Simulation summary

AlPt₂Co₃, thin film exposing the (110) face, t_film ≈ 8 Å, surface ∥ parent {110}_tet, Cu replacing the outermost Al by r2SCAN => mean density of states in a window of roughly ±0.2 eV centred on E_F 0.752 states/eV per atom, spin polarisation near the Fermi level -41.01 %, largest single-site spin moment (m_max) 2.217 μ_B
Fe2Ni7 (space group P-62m), Zn substituting for Fe, 1 in 6 by PBEsol+DMFT => long-time d-shell moment in the paramagnet (maximum over sites) 2.342 μ_B, largest instantaneous d-shell moment m_inst 2.635 μ_B
BaH2TeO2F4 (space group Pmn21) by HISS => computed lowest direct band-gap energy E_dir 7.229 eV [experimental value: optical gap 5.9 eV]
CrGaAl2 (space group I4/mmm), Co substituting for Cr, 1 in 8 by PBEsol+DMFT => long-time d-shell moment in the paramagnet (maximum over sites) 1.926 μ_B, largest instantaneous d-shell moment m_inst 2.616 μ_B